VN2F4 (P-1)
functional: r2SCAN+D3(BJ)
bulk modulus: 15 GPa

monoclinic CaCoS2O8 (C2/m)
functional: HISS
volume: 12.4 Å³/atom

monoclinic SnPbGe4 (Cm)
functional: PBEsol
density of states within about 0.4 eV of the Fermi level: 0.195 states/eV per atom
highest zone-centre vibration of the computed cell: 268.2 cm⁻¹
energy of mixing from SnGe2 and PbGe2 in the Imma structure: 10.37 meV/atom

tetragonal FeNi5 (P4/mmm)
functional: WC
density of states within about 0.2 eV of the Fermi level: 1.296 states/eV per atom
spin polarisation near the Fermi level: -70.79 %
largest spin moment on one atom: 2.597 μB

orthorhombic Ti2Rh2CoNi3 (Fmmm)
functional: r2SCAN+rVV10
formation energy: -0.51 eV/atom

orthorhombic CuAlGaO4 (Imma)
functional: r2SCAN+D3(BJ)-ATM
formation energy: -2.09 eV/atom

filled beta-cristobalite-type CsTaN2 (Fd-3m)
functional: optB88-vdW
volume: 22.3 Å³/atom

Rb2Pt (Fm-3m)
functional: LC-ωPBE
calculated smallest direct gap: 6.257 eV

YCu2Pb (Fm-3m)
functional: PET-OMAD-S (machine-learned potential)
shear modulus (Hill average): 27.47 GPa
Young's modulus (Hill average): 74.00 GPa
elastic constant C11: 105.9 GPa
elastic constant C12: 67.96 GPa
elastic constant C44: 35.18 GPa
Poisson's ratio (Hill average): 0.347

rhombohedral IrPdO2 (R-3m)
functional: HISS+SOC
volume: 12.4 Å³/atom

chalcostibite copper antimony disulphide (Pnma)
functional: PET-OMat-S (machine-learned potential)
volume: 21.2 Å³/atom
expt.: volume 20.69 Å³/atom (diffraction)

trigonal Hf2PtTe6 (P-3m1)
functional: r2SCAN+D3(BJ)
remark: without LO-TO splitting
highest zone-center phonon: 188 cm-1

cubic Hf3Au (Pm-3n)
functional: rMS-RPBEl
density of states within about 0.2 eV of the Fermi level: 0.909 states/eV per atom

Ga2TaAsO8 (Cmmm)
functional: RPA@r2SCAN
formation energy: -2.14 eV/atom

rhombohedral LiNbSeO6 (R3), in the LiNbTeO6 lattice
functional: TASK
calculated band gap: 1.86 eV

WRu2Ir (Cmcm)
functional: HSE06
density of states within about 0.2 eV of the Fermi level: 0.331 states/eV per atom

orthorhombic TaNb2C2 (Immm)
functional: PET-MAD-S 1.6 (machine-learned potential)
shear modulus (Hill average): 108.3 GPa
Young's modulus (Hill average): 276.2 GPa
Poisson's ratio (Hill average): 0.275
longitudinal speed of sound in a polycrystal: 5.937 km/s
transverse speed of sound in a polycrystal: 3.307 km/s
elastic Debye temperature: 465.0 K

hexagonal TiMoS2Te2 (P-6m2)
functional: SCAN
magnetic moment: 0.03 μB/atom

tetragonal MgZn2S2Se (I-4m2)
functional: WC
formation energy: -0.95 eV/atom

hexagonal ScTa3Zr2 (P-62m), in the ScHf3Zr2 lattice
functional: HSE06
calculated band gap: 0.00 eV

orthorhombic MgInIBrCl (Pmmm)
functional: r²SCAN
remark: doubtful: the cell and its end members may not have kept one structure
energy of mixing from MgInBr2Cl and MgInI2Cl in the P4/mmm structure: 4.458 meV/atom

orthorhombic Sr3Sn2O7 (Cmmm)
functional: r²SCAN
lowest optical phonon at the zone centre (negative if imaginary): -28.83 cm⁻¹
mean electronic relative permittivity: 3.769
long-wavelength refractive index (mean over directions): 1.941

tetragonal Nb4CuSn (I422)
functional: SevenNet-0 (machine-learned potential)
remark: without LO-TO splitting
highest zone-center phonon: 242 cm-1

rhombohedral In5Al2As4P3 (R3m)
functional: vdW-DF2
remark: doubtful: it includes the strain energy of another functional's geometry
formation energy: -0.29 eV/atom